Calculated properties

When zinc-blende lithium fluoride is calculated with r2SCAN+rVV10, the low-frequency dielectric constant is 4.1. In the lab, LiF (Fm-3m) shows a static permittivity of 9.2 (bulk).
We ran r2SCAN+rVV10 on K2MoO3S (C2/m) and found that its low-frequency dielectric constant is 6.3.
When O9Y2Zr3 (P1) is calculated with r2SCAN, the low-frequency dielectric constant is 20.1.
When BaNaP (P4/nmm) is calculated with r2SCAN, the low-frequency dielectric constant is 21.6.
We ran r2SCAN on Br17Li10Sc3Te (I-4c2) and found that its low-frequency dielectric constant is 12.6.
We ran r2SCAN+rVV10 on K2SnSi2O7 (R-3) and found that its low-frequency dielectric constant is 8.4.
We ran r2SCAN on MgZrO3 (magnesium zirconate) (R3c) and found that its low-frequency dielectric constant is 18.3.
We ran r2SCAN on F4INa (I4/mcm) and found that its low-frequency dielectric constant is 9.4.
We ran r2SCAN on Y2O2S (yttrium oxysulfide) (P63/mmc) and found that its low-frequency dielectric constant is 13.0. Measurements on Y2O2S (P-3m1) find a static permittivity of 18 (approximate).
When Mg3WO6 (R3) is calculated with r2SCAN, the low-frequency dielectric constant is 15.0.
When xenotime YPO4 (I41/amd) is calculated with r2SCAN, the low-frequency dielectric constant is 8.6. As measured, it has a static permittivity of 8.1 (xenotime, natural mineral).
When NbRb3Te4 (Pnma) is calculated with r2SCAN+rVV10, the low-frequency dielectric constant is 8.3.
We ran r2SCAN on hexagonal lithium iodate and found that its low-frequency dielectric constant is 7.6. When it is measured, the static permittivity is 6.6 (for longitudinal-wave transducer element).
When KNO (P21/c) is calculated with r2SCAN, the low-frequency dielectric constant is 6.0.
When AsAuNa2 (Cmcm) is calculated with r2SCAN+rVV10, the low-frequency dielectric constant is 20.9.
When LiMgO4V (Imma) is calculated with r2SCAN, the low-frequency dielectric constant is 11.6. As measured, LiMgO4V (Cmcm) has a static permittivity of 9.1 (microwave dielectric measurement).